Ge9Si (space group R3m, rhombohedral) by PET-OMat-S (machine-learned potential) → Hill shear modulus 44.24 GPa, polycrystalline Young's modulus (Hill) 105.7 GPa, C11 123.3 GPa, C12 28.98 GPa, C13 21.04 GPa, C33 131.2 GPa
In5As4Sb (space group R3m, rhombohedral), -1.5% uniaxial strain parallel to [11-20] by HSE06 → ΔE vs. the undeformed cell 1.520 meV atom⁻¹, uniaxial stress (tension positive) -1.137 GPa
α-GeTe by MACE-MPA-0 (machine-learned potential) → lowest optical phonon frequency at Γ (imaginary shown as negative) 109.5 1/cm
CuPdSc2 (space group P4/mmm, tetragonal) by optB88-vdW → bulk modulus 103 GPa
WNbTaSi6 (space group Fmm2, orthorhombic) by PET-MAD-S 1.6 (machine-learned potential) → V/N 14.0 Å3/atom
Al3BAs4 (space group Amm2, orthorhombic), lattice fixed to that of Al3BP4 by HSE06 → calculated lowest direct band-gap energy E_dir 1.376 eV
Ag8BC3 (space group Pm-3m, cubic) by r2SCAN (remark: doubtful: the cell and its end members may not have kept one structure) → ΔE_mix vs. Fm-3m Ag2B and Fm-3m Ag2C -1.300 meV atom⁻¹
GaCu2Zr (space group P63/mmc, hexagonal), lattice fixed to that of ZrCu2Sn by r2SCAN → phonon-limited basal-plane resistivity at 300 K 50.79 μΩ-cm, phonon-limited resistivity along the c axis at 300 K 87.44 μΩ-cm, EPC constant λ 0.619, electronic mean free path at T = 300 K 3.128 nm
YAgTeSe (space group Cmm2) by PBEsol → bulk modulus 51 GPa
Ga3IrY2 (space group Cm, monoclinic) by PBEsol → bulk resistivity at room temperature 46.4 μΩ-cm
Ga3P2Sb (space group I-4m2, tetragonal), under an applied pressure of 6 GPa by DD-PBE0 → calculated lowest direct band-gap energy E_dir 1.023 eV [experiment: Ga3P2Sb (alloy, F-43m): band gap 1.7 eV (film, spectroscopic ellipsometry)]
D03 GaFe3 (space group Fm-3m, cubic) by HSE06 → density of states within about 0.2 eV of the Fermi energy 0.355 states/eV per atom, spin polarization P close to the Fermi level -39.07 %, largest local magnetic moment (spin contribution) 3.211 Bohr magnetons [experiment: ordered moment 2.5 μB (for Fe)]
Ge2STe (space group Cm, monoclinic), (100)-plane biaxial strain: +0.5% by PBEsol → calculated E_gap 0.39 eV
Hg4CdMgTe6 (space group P3m1, trigonal), (0001)-plane biaxial strain: +0.5% by PBEsol → V/N 34.5 Å3/atom
GaAlIn2S4 (space group P1, triclinic) by PBEsol (remark: without LO-TO splitting) → highest optical phonon frequency at Γ 459 1/cm
Ge2BiAsTe5 (space group Cm) by MACE-MPA-0 (machine-learned potential) → lowest optical phonon frequency at Γ (imaginary shown as negative) -97.11 1/cm
NiTi (space group P4/nmm, tetragonal) by HISS → calculated E_gap 0.00 eV [experiment: NiTi (phase not stated): band gap 0 eV (metallic, no gap)]
3C-AlN, under an applied pressure of 4 GPa by HSE06 → calculated E_gap 4.65 eV [experiment: AlN (zinc blende, F-43m) at ambient pressure: band gap 5.34 eV (indirect)]
white tin (Sn), -2.4% uniaxial strain parallel to [100] by HSE06 → calculated E_gap 0.00 eV [experiment: unstrained Sn (I41/amd): band gap 0 eV (a metal, no gap)]
CaSbO2Cl (space group P21/m, monoclinic), (001)-plane biaxial strain: +2% by evGW@r2SCAN → calculated lowest direct band-gap energy E_dir 6.077 eV
TiTlLiF6 (space group P312, trigonal) by RS-DDH → calculated E_gap 6.81 eV
Zn3Cu2IrZr3 (space group P-62m, hexagonal) by r2SCAN+rVV10 → V/N 16.0 Å3/atom
TlLiS (space group P4/nmm, tetragonal) by rev-vdW-DF2 → m_e* 0.27 m0
baddeleyite-type TiO2, (001) biaxial strain, ε_∥ = +3%, ε_⊥ = 0 by PBEsol → average nearest-neighbor distance 1.909 Å, minimum first-shell distance around O 1.876 Å, maximum first-shell bond length around oxygen 2.380 Å